Computed values

[HSE06 hybrid DFT] orthorhombic InGa2AlAs4 (Amm2): max. Γ phonon freq. (computed cell) = 355.6 1/cm, ΔE_mix vs. Amm2 In3AlAs4 and Amm2 Ga3AlAs4 = 16.52 meV/atom
[HSE06 hybrid DFT] trigonal silver aluminum selenide (AgAlSe2) (P3m1), -1.5% [1-100] uniaxial strain: computed minimum vertical band gap = 1.960 eV, strain energy = 1.304 meV/atom, axial stress under uniaxial loading (tensile positive) = -1.332 GPa [measured: unstrained AgAlSe2 (I-42d): band gap = 2.55 eV]